First-principles data

Mo₃ReSe₄Te₄ (space group Pm, monoclinic), under uniaxial strain of +1% in the [010] direction by r2SCAN+rVV10 -> density of electronic states g(E) within roughly 0.4 eV on either side of the Fermi level 0.293 states/eV per atom, ΔE vs. the undeformed cell 0.892 meV per atom, uniaxial stress (tension positive) 1.042 GPa
Cs₂PbCl₅Br (space group I4mm, tetragonal) by r²SCAN -> formation enthalpy -1.57 eV per atom
intermetallic Co₆AgRu₂Al₆ (space group Fmmm, orthorhombic) by PBEsol -> average volume per atom 12.3 Å³/atom
C₂₂H₁₇N (space group C2, monoclinic) by LDA -> computed energy gap 2.81 eV
In2AlGaS4 (space group P1) by r²SCAN -> effective mass of electrons 0.25 mₑ
Tl2NiSnTe4 (space group I-42m) by SOGGA -> largest atomic spin magnetic moment 0.936 Bohr magnetons
silicon diselenide (space group P2₁/c, monoclinic) by HSE06+D3 -> computed minimum vertical band gap 3.451 eV
HfWO5 (space group Cm) by PET-OMat-S (machine-learned potential) -> average volume per atom 14.6 Å³/atom
gold(III) chloride (space group P2₁/c, monoclinic), under biaxial strain of +3% in the (001) plane by LDA -> computed energy gap 0.89 eV
ε1-copper germanide (space group Pmmn, orthorhombic), under biaxial strain of -1% in the (001) plane by PET-MAD-S 1.6 (machine-learned potential) -> average volume per atom 12.2 Å³/atom
Mo4Rh8Co3Ir (space group Cm) by MACE-MPA-0 (machine-learned potential) (remark: without LO-TO splitting) -> highest optical phonon frequency at Γ 238 1/cm
WCl6 (space group R-3), at 1.5 GPa by r2SCAN+D3(BJ) -> average volume per atom 23.3 Å³/atom [experimental value: WCl6 (R-3) at ambient pressure: volume = 25.50 Å³/atom (diffraction)]
θ-Al₂Cu, (100) plane strained biaxially by +2.4%, remaining dimensions unchanged by r²SCAN -> density of electronic states g(E) within roughly 0.2 eV on either side of the Fermi level 0.331 states/eV per atom, ΔE vs. the undeformed cell 12.80 meV per atom, mean biaxial stress (tension positive) 5.634 GPa
intermetallic La₂Cu₂AlGa₅ (space group Amm2, orthorhombic), under uniaxial strain of +1.2% in the [001] direction by HSE06 -> density of electronic states g(E) within roughly 0.2 eV on either side of the Fermi level 0.268 states/eV per atom, ΔE vs. the undeformed cell 0.645 meV per atom, uniaxial stress (tension positive) 0.847 GPa
intermetallic Ta₂Ir (space group I4/mmm, tetragonal), uniaxially strained by +2% along [001], zero transverse strain by HSE06 -> computed energy gap 0.00 eV
intermetallic SrAg₂Ga₃ (space group P6/mmm, hexagonal) by PBEsol -> density of electronic states g(E) within roughly 0.2 eV on either side of the Fermi level 0.280 states/eV per atom, Voigt–Reuss–Hill shear modulus 36.15 GPa, Young's modulus E in the Hill approximation 92.36 GPa, elastic constant C11 107.6 GPa, elastic constant C12 46.58 GPa, elastic constant C13 40.78 GPa
NbSnPtTe₆ (niobium tin platinum telluride) (space group R3, rhombohedral), under biaxial strain of +1% in the (0001) plane by rVV10 -> average volume per atom 30.8 Å³/atom
intermetallic YPd₂Sn₂ (space group I4/mmm, tetragonal) by PET-OMat-S (machine-learned potential) -> formation enthalpy -0.66 eV per atom
intermetallic LaCdIn₅ (space group P4/mmm, tetragonal) by WC (remark: doubtful) -> density of electronic states g(E) within roughly 0.2 eV on either side of the Fermi level 0.383 states/eV per atom
Pb2TiSnO6 (space group Fm-3m) by MACE-MPA-0 (machine-learned potential) -> minimum optical phonon frequency ω_min at the Γ point (imaginary modes negative) -142.5 1/cm
PtTa₂Te₆ (platinum tantalum telluride) (space group C2/m, monoclinic) by rev-vdW-DF2 -> average volume per atom 27.1 Å³/atom
Rb₂K₂AuBr₂Cl (space group P2/m, monoclinic) by PBEsol (remark: doubtful) -> hole effective mass mh* harmonically averaged over directions 1.778 mₑ
ScMnF5 (space group C2/c) by HISS -> computed energy gap 6.63 eV
SrCaTi₄O₁₀ (strontium calcium titanium oxide) (space group P1, triclinic), under biaxial strain of -3% in the (100) plane by PBEsol -> ΔE vs. the undeformed cell 14.71 meV per atom, mean biaxial stress (tension positive) -6.096 GPa